DFT (LDA) run on CO2 in Pbcn, at 8 GPa finished: volume = 9.8 Å³ per atom [experiment: CO2 (Pa-3) at ambient pressure: volume = 14.82 Å³/atom (150 K, diffraction)]
r²SCAN+D3(BJ) run on C4H6Se4 in P21/c finished: density of states within about 0.4 eV of the Fermi level = 0.154 states/eV per atom
DFT-r2SCAN run on Ga5PtSc3 in P-62m finished: volume = 17.4 Å³ per atom
PBEsol+D3 run on Hg2CdMgSe4 in Pmm2 finished: calculated band gap = 0.28 eV
DFT-r2SCAN run on Zr4MgSr3O12 in P-42m finished: volume = 13.5 Å³ per atom
DFT-r2SCAN run on Al5GaAs4Sb2 in P3m1 finished: volume = 25.0 Å³ per atom
DFT-r2SCAN run on palmierite-type Nb2Ba3O8 in R-3m finished: energy of formation = -3.22 eV per atom
r²SCAN+D3(BJ) run on SnTeS4 in P-1, -0.5% biaxial strain in the (100) plane finished: lattice constant a = 8.239 Å, lattice constant b = 8.223 Å, lattice constant c = 9.727 Å, density = 4.353 g/cm³, mean distance to the nearest neighbour = 2.545 Å, shortest distance from Te to its first shell of neighbours = 2.527 Å